First-principles data

Calculations on a 2D sheet of orthorhombic AuAsTe (Pca21) (2 monolayers) with HSE06+D3 yield an ionization potential (IP) of 4.99 eV. Calculations on a sheet of RhTeCl (C2/m) (2 layers) with HSE06+D3(BJ) yield an ionization potential (IP) of 6.10 eV. With r2SCAN, we obtain for the (110) face of tetragonal CdO (I4/m) (12.8 Å thick film) an ionization potential (IP) of 5.77 eV. Calculations on a 2D sheet of rhombohedral BiSbSeTe2 (R-3m) (2 monolayers) with r²SCAN+D3(BJ) yield an ionization potential (IP) of 5.18 eV. With WC, we obtain for the (110) face of tetragonal LiYS2 (I41/amd) (9.5 Å thick film) an ionization potential (IP) of 4.52 eV. Calculations on the (11-20) face of trigonal Hf2ZrSiC4 (P3m1) (8.7 Å thick film) with PBEsol yield an ionization potential (IP) of 3.61 eV. Calculations on the (11-20) surface of RbHgBiBr6 (P312) (14.6 Å film) with r2SCAN yield an ionization potential (IP) of 7.06 eV. Calculations on the (11-20) face of trigonal Cr2InCl6 (P-31m) (12.4 Å thick film) with HSE06 yield an ionization potential (IP) of 6.89 eV. With HSE06, we obtain for the (001) surface of CaTl2Br4 (C2/m) (15.8 Å film) an ionization potential (IP) of 6.73 eV. Calculations on the (010) surface of BeCuGaSe3 (Cm) (7.7 Å film) with TASK yield an ionization potential (IP) of 5.21 eV. Calculations on the (010) surface of In3Al2As4Sb (Imm2) (8.5 Å film) with HISS yield an ionization potential (IP) of 5.30 eV. With HSE06, we obtain for the (100) surface of Pb2HgS3 (C2/m) (12.0 Å film) an ionization potential (IP) of 5.00 eV. Calculations on the (11-20) face of rhombohedral Ge5S2Se2Te (R3m) (7.8 Å thick film) with HSE12+SOC yield an ionization potential (IP) of 5.28 eV. Calculations on the (010) face of monoclinic Cs2GeSeTe (P21/m) (4.4 Å thick film) with r2SCAN yield an ionization potential (IP) of 3.01 eV. With PBEsol, we obtain for a thin film exposing the (10-10) face of CsBr (roughly 13 Å in thickness, outermost Cs sites occupied by Tl) an ionization potential (IP) of 5.71 eV. Calculations on the neutral point defect V_I (next to 3 Ge) in a sheet of SrGe2I6 (27-atom supercell) with HSE12s yield an ionization potential (IP) of 4.75 eV. With HISS+SOC, we obtain for the (110) face of orthorhombic Sr2OTe (Cmcm) (4.1 Å thick film) an ionization potential (IP) of 4.51 eV. Calculations on the (110) face of cubic Cs2SeCl6 (Fm-3m) (10.9 Å thick film) with PBEsol yield an ionization potential (IP) of 6.74 eV. With PBEsol+D3(BJ), we obtain for a sheet of As4S3Te3 (remark: doubtful) an ionization potential (IP) of 5.89 eV. With PBEsol, we obtain for the (010) face of orthorhombic Bi2SSe2 (Pnma) (6.1 Å thick film) an ionization potential (IP) of 5.00 eV. With rev-vdW-DF2, we obtain for a 2D sheet of 2H-WS2 (4 monolayers) an ionization potential (IP) of 5.38 eV. As measured, WS2 (R3m) has an ionisation energy of 5.74 eV (film, 1 layer). Calculations on the (110) surface of Sr4CaTe5 (I4/mmm) (13.1 Å film) with HSE06 yield an ionization potential (IP) of 5.01 eV. Calculations on the (010) surface of HgZn3STe3 (Amm2) (17.0 Å film) with r²SCAN+rVV10 yield an ionization potential (IP) of 5.41 eV. Calculations on the (100) face of tetragonal In2Ga2AlSb5 (I-4m2) (8.9 Å thick film) with r2SCAN yield an ionization potential (IP) of 4.79 eV.